Calculated properties

r2SCAN meta-GGA gives Pb-site Sb in tetragonal Au2 Pb1 Y2 [P42/mnm] (sublattice concentration 1/8) a lattice parameter a of 7.965 Å, a unit cell dimension c of 7.528 Å, an average bond length at the dopant site (14 nearest neighbors) of 3.450 Å and a change in average atomic volume of -0.092 %. r2SCAN meta-GGA predicts that C-site B (next to 2 Ge and 2 Si) in monoclinic ordered Ge1.5Si3.5C [Cm] (sublattice concentration 1/6) has a lattice parameter a of 12.15 Å, a cell length b of 3.582 Å, a unit cell dimension c of 10.45 Å, an average bond length at the dopant site (4 nearest neighbors) of 2.058 Å and a change in average atomic volume of 0.496 %. r²SCAN+D3(BJ) predicts that vanadium-site Ga in trigonal Hf1 S4 V1 [P-3m1] (sublattice concentration 1/6) has a lattice parameter a of 3.519 Å, a unit cell dimension c of 22.93 Å, an average bond length at the dopant site (6 nearest neighbors) of 2.729 Å and a change in average atomic volume of 3.331 %. GGA-PBEsol gives Au substituting for Pt (site 1 of 4) in Sc2Pt9Ni [P4/mmm] (1 in 18) a lattice parameter a of 3.922 Å, a unit cell dimension c of 11.74 Å, an average bond length at the dopant site (12 nearest neighbors) of 2.753 Å and a change in average atomic volume of 0.592 %. r2SCAN meta-GGA predicts that C49 HfSi2 [Cmcm] has a lattice parameter a of 3.659 Å, a cell length b of 14.59 Å and a unit cell dimension c of 3.640 Å. In the lab, it shows a = 3.677, b = 14.55, c = 3.649 Å (X-ray diffraction, on the paper's own axes). r2SCAN meta-GGA predicts that tetragonal As1 Ga1 In1 P1 [P-4m2] has a lattice parameter a of 4.079 Å and a unit cell dimension c of 11.63 Å. GGA-PBEsol predicts that a slab model of the (010) surface of Ca3 Pd1 (thickness ≈ 10 Å) has a lattice parameter a of 6.539 Å, a cell length b of 7.656 Å, a mean NN distance of 2.925 Å and a thickness t measured between outermost atomic centres of 8.130 Å. r2SCAN meta-GGA predicts that Al-site Ni in tetragonal Al2 Te4 Zn1 [P-42m] (sublattice concentration 1/8) has a lattice parameter a of 5.934 Å, a unit cell dimension c of 6.066 Å, an average bond length at the dopant site (4 nearest neighbors) of 2.534 Å and a change in average atomic volume of -0.927 %. GGA-PBEsol gives Ru substituting for Ga in MnGa4 [R-3m] (1 in 24) a lattice parameter a of 7.797 Å, a unit cell dimension c of 4.772 Å, an average bond length at the dopant site (2 nearest neighbors) of 2.461 Å and a change in average atomic volume of -0.119 %. r2SCAN meta-GGA gives Al-site Fe in cubic Al1 V3 [Pm-3n] (sublattice concentration 1/8) a lattice parameter a of 4.768 Å, an average bond length at the dopant site (12 nearest neighbors) of 2.621 Å and a change in average atomic volume of -1.165 %. r2SCAN meta-GGA predicts that monoclinic Ge4 Si5 Sn3 [Cm] has a lattice parameter a of 21.30 Å, a cell length b of 4.070 Å and a unit cell dimension c of 6.742 Å. r2SCAN meta-GGA gives Nb-site Si in δ′-NbN (sublattice concentration 1/18) a lattice parameter a of 2.969 Å, a unit cell dimension c of 5.596 Å, an average bond length at the dopant site (6 nearest neighbors) of 2.309 Å and a change in average atomic volume of 0.181 %. r2SCAN meta-GGA predicts that Zn-site Mg in monoclinic Ba1 Sr2 Zn1 [C2/m] (sublattice concentration 1/8) has a lattice parameter a of 8.214 Å, a cell length b of 8.218 Å, a unit cell dimension c of 11.39 Å, an average bond length at the dopant site (8 nearest neighbors) of 3.583 Å and a change in average atomic volume of 1.320 %. r2SCAN meta-GGA gives As-site S (next to 3 Al and 1 In) in triclinic Al4 As3 In2 Sb3 [P1] (sublattice concentration 1/6) a lattice parameter a of 4.304 Å, a cell length b of 7.392 Å, a unit cell dimension c of 11.37 Å, an average bond length at the dopant site (4 nearest neighbors) of 2.593 Å and a change in average atomic volume of 0.316 %. r2SCAN meta-GGA predicts that tetragonal Cd1 Se2 Sn1 [P4/mmm] has a lattice parameter a of 4.141 Å and a unit cell dimension c of 5.839 Å. GGA-PBEsol predicts that Se-site Br (next to 2 Cu and 3 Sc) in monoclinic Cu1 Sc1 Se2 [P2/m] (doped with 25% bromine) has a lattice parameter a of 7.005 Å, a cell length b of 3.832 Å, a unit cell dimension c of 6.626 Å, an average bond length at the dopant site (5 nearest neighbors) of 2.947 Å and a change in average atomic volume of 5.384 %. GGA-PBEsol gives Zr-site Ta in monoclinic Co3 Si4 Zr2 [P21/c] (sublattice concentration 1/8) a lattice parameter a of 7.252 Å, a cell length b of 6.727 Å, a unit cell dimension c of 5.144 Å, an average bond length at the dopant site (18 nearest neighbors) of 2.938 Å and a change in average atomic volume of -0.862 %. r2SCAN meta-GGA gives Pt9InSn2 [P4/mmm] a lattice parameter a of 4.023 Å and a unit cell dimension c of 12.04 Å. GGA-PBEsol predicts that U-site Pa in rhombohedral Ag1 Ba3 S6 U1 [R-3c] (sublattice concentration 1/4) has a lattice parameter a of 12.11 Å, a unit cell dimension c of 13.70 Å, an average bond length at the dopant site (6 nearest neighbors) of 2.617 Å and a change in average atomic volume of 0.291 %. r2SCAN meta-GGA predicts that Te-site Bi (site 2 of 4) in a sheet of Mo1 Ta1 Te4 (sublattice concentration 1/24) has a lattice parameter a of 3.400 Å, a cell length b of 6.491 Å, a thickness t measured between outermost atomic centres of 4.508 Å, an average bond length at the dopant site (3 nearest neighbors) of 2.971 Å and a ΔA_atom/A_atom of 0.003 %. r²SCAN+D3(BJ) gives trigonal Br2 La2 Sb1 [P-3m1] a lattice parameter a of 4.479 Å, a unit cell dimension c of 10.00 Å, a mass density of 5.346 g cm⁻³, a mean NN distance of 3.121 Å and an average distance between Sb and its 6 nearest neighbours of 3.168 Å. r2SCAN meta-GGA gives rhombohedral ordered MgSe0.25Te0.75 [R3m] a lattice parameter a of 4.474 Å and a unit cell dimension c of 43.92 Å. r2SCAN meta-GGA predicts that La8AsTe4S3 [R-3m] has a lattice parameter a of 8.708 Å and a unit cell dimension c of 22.14 Å. r2SCAN meta-GGA gives Hg-site Al (site 2 of 2) in orthorhombic Cd1 Hg3 Te8 Zn4 [Pmm2] (sublattice concentration 1/6) a lattice parameter a of 4.476 Å, a cell length b of 8.990 Å, a unit cell dimension c of 12.67 Å, an average bond length at the dopant site (4 nearest neighbors) of 2.663 Å and a change in average atomic volume of -0.093 %.